DFT results

In the lab, CuO3Si (Pmma) shows a = 8.774, b = 2.833, c = 4.636 Å (orthorhombic, CuGeO3 type, powder, standard setting, X-ray diffraction, on the paper's own axes). Calculations on CuO3Si [No. 51] with r²SCAN+rVV10 (remark: not the ground state) yield a lattice constant a of 8.569 Å, a lattice constant b of 2.831 Å, a lattice constant c of 4.618 Å, a density of 4.140 g/cm³ and a mean distance to the nearest neighbour of 1.684 Å. In the lab, unstrained O2V (rutile, P42/mnm) shows a = 4.54 Å (X-ray diffraction). In the lab, unstrained O2V (tetragonal, P42/mnm) shows a density of 4.65 g/cm³ (theoretical density). With DFT (r2SCAN), we obtain for rutile O2V (+1% uniaxial deformation along [110]) a lattice constant a of 4.564 Å, a lattice constant c of 2.821 Å, a density of 4.687 g/cm³, a mean distance to the nearest neighbour of 1.910 Å, a shortest distance from O to its first shell of neighbours of 1.906 Å and a longest distance from O to its first shell of neighbours of 1.950 Å.